{"formula": "VWS2Se2", "sg": "#156", "xc": "PBE", "D(E) averaged from about 0.4 eV below to about 0.4 eV above EF [states/eV per atom]": 0.269, "spin polarisation in the vicinity of the Fermi level [%]": -24.36, "maximum local spin moment [μ_B]": 1.011}
{"formula": "ZnCd2Te3", "sg": "#44", "case": "(100) surface plane, 8.9 Å thick", "xc": "PBEsol", "surface formation energy [J m-2]": 0.27}
{"formula": "rubidium iron molybdate", "sg": "#164", "case": "(10-10) surface plane, 14.6 Å thick", "xc": "PBEsol+U", "remark": "doubtful", "electron affinity χ [eV]": 4.20}
{"formula": "Cd3MgSSe3", "sg": "#160", "case": "(11-20) surface plane, 10.6 Å thick", "xc": "RPBE", "E_vac − E_VBM [eV]": 5.77}
{"formula": "NbHfSr2O6", "sg": "#14", "xc": "PBEsol", "D(E) averaged from about 0.4 eV below to about 0.4 eV above EF [states/eV per atom]": 0.241, "E_mix (ref. SrHfO3 and SrNbO3, both Pnma) [meV atom⁻¹]": 37.64}
{"formula": "ordered Mg0.75Zn0.25O", "sg": "#166", "case": "(11-20) surface plane, 7.6 Å thick", "xc": "PBE", "surface formation energy [J m-2]": 1.93}
{"formula": "BiCdO2Cl", "sg": "#11", "case": "free-standing 2D crystal, layer number N = 1", "xc": "PBE+D3(BJ)", "mean nearest-neighbor separation [Å]": 2.233, "vertical distance between the top and bottom atoms [Å]": 6.057, "a-axis lattice constant [Å]": 4.262, "lattice parameter b [Å]": 7.522}
{"formula": "α-quartz silicon(IV) oxide", "sg": "#154", "case": "(0001) surface plane, 9.1 Å thick", "experiment": "bulk SiO2 (P42/mnm): optical gap 8.75 eV (single crystal, 290 K, optical absorption threshold)", "xc": "HSE06@PBE", "computed smallest direct gap [eV]": 5.791}
{"formula": "AlGaInP3", "sg": "#156", "case": "(11-20) surface plane, 6.0 Å thick", "xc": "RPBE+D3", "electron affinity χ [eV]": 4.72}
{"formula": "CoIr2", "sg": "#71", "xc": "PET-OMat-S (machine-learned potential)", "average volume per atom [Å3/atom]": 13.3}
{"formula": "GaIn3P2As2", "sg": "#156", "case": "neutral Ga self-interstitial, 32-atom supercell, referenced to the pure elements", "xc": "SevenNet-l3i5 (machine-learned potential)", "E_f [eV]": 1.39}
{"formula": "MoRh", "sg": "R-3m", "case": "neutral Rh vacancy, under -1% of biaxial strain in the (0001) plane ({111} on the underlying cubic axes), 32-atom cell, Mo-rich", "xc": "PET-MAD-S 1.6 (machine-learned potential)", "E_f [eV]": 2.85}